r2SCAN gives Al2ZnAgMg in #107 an electron occupation of the 4d subshell per silver atom of 9.8, a barycentre of the filled part of the Ag 4d band referenced to the Fermi energy of -5.64 eV, an electron occupation of the 3d subshell per zinc atom of 9.9, a barycentre of the filled part of the Zn 3d band referenced to the Fermi energy of -7.65 eV, an electron occupation of the 3p subshell per aluminum atom of 2.6 and a barycentre of the filled part of the Al 3p band referenced to the Fermi energy of -3.56 eV.
GW (G0W0@r²SCAN) gives tellurium (Te) in #148 a calculated minimum direct band gap of 0.94 eV, a VBM quasiparticle weight Z of 0.75, a renormalisation factor Z at the conduction-band minimum of 0.75, a calculated band gap with SOC of 0.76 eV and a calculated lowest direct bandgap including spin-orbit interaction of 0.86 eV. Measurements on Te (P3121) find a band gap of 0.33 eV (0 K). Measurements on Te (P3221) find a band gap of 0.33 eV.
r2SCAN predicts that Au4Zr in #62 has an elastic stiffness constant C44 of 27.5 GPa, an elastic stiffness constant C55 of 42.5 GPa and an elastic stiffness constant C66 of 30.5 GPa.
r2SCAN gives AuSrSi in #198 an average volume per atom of 24.4 A^3/atom.
r2SCAN gives Co6ScGe4Si2 in #191 a Bader volume averaged over Sc sites of 10.2 Å^3, a Bader volume averaged over Co sites of 11.4 Å^3, a Bader volume averaged over Ge sites of 15.0 Å^3 and a Bader volume averaged over Si sites of 11.5 Å^3.
r²SCAN+U predicts that IrNiCs2O6 in #164 has a largest local spin moment inside an integration sphere of 1.07 μ_B.
r2SCAN gives La2Au6Ga in P-3m1 an electron occupation of the 4s subshell per gallium atom of 1.3, a barycentre of the filled part of the Ga 4s band referenced to the Fermi energy of -6.84 eV, an electron occupation of the 4p subshell per gallium atom of 2.5 and a barycentre of the filled part of the Ga 4p band referenced to the Fermi energy of -3.38 eV.
r2SCAN predicts that PtZrSr in #129 has a reflectance at a wavelength of 450 nm of 30 %, a reflectance at a wavelength of 550 nm of 47 %, a reflectance at a wavelength of 633 nm of 54 % and a reflectance at a wavelength of 650 nm of 52 %.
r2SCAN predicts that Sn5Pr3 in #63 has an electron occupation of the 5d subshell per praseodymium atom of 2.3, a barycentre of the filled part of the Pr 5d band referenced to the Fermi energy of -2.30 eV, an electron occupation of the 5s subshell per tin atom of 1.4, a barycentre of the filled part of the Sn 5s band referenced to the Fermi energy of -7.55 eV, an electron occupation of the 5p subshell per tin atom of 2.6 and a barycentre of the filled part of the Sn 5p band referenced to the Fermi energy of -2.82 eV.
r2SCAN gives CoV6As in #200 an unscreened intraband plasma energy of 2.90 eV, a lowest plasmon energy ħω_pl of 20.89 eV, a plasmonic quality factor −ε_1/ε_2 at 633 nm of 0.21, a solar absorptance of an opaque sample of 34 %, a fraction of daylight transmitted by a 10-nm-thick film of 13 % and a mean imaginary dielectric constant ε₂ due to interband transitions at wavelengths of 800 to 2500 nm of 63.
r2SCAN gives HfUN2 in #166 a Re(ε) at 633 nm of -4.0 and an imaginary part of the dielectric constant at a wavelength of 633 nm of 10.
r2SCAN gives GaAl3O6 in P-1 a shear modulus of 104 GPa, a modulus of elasticity in tension of 266 GPa, a Poisson's ratio ν of 0.28, a volumetric mass density of 4.27 g/cm^3, a hydrostatic bulk modulus of 198 GPa and a universal anisotropic index of 0.80.